crystal & symmetry & experiment & method & formation energy per atom [eV atom⁻¹] \\
\hline
Sc$_{8}$CoPt$_{2}$ & C2/m & - & DFT (r2SCAN) & -0.62 \\
K3CrS3 & C2/m & - & r2SCAN+rVV10 & -1.23 \\
GdGa$_{2}$ & P6/mmm & formation enthalpy -218.4 kJ/mol (high-temperature direct synthesis calorimetry) & DFT (r2SCAN) & -0.74 \\
ScIr$_{5}$P & P4/mmm & - & DFT (r2SCAN) & -0.55 \\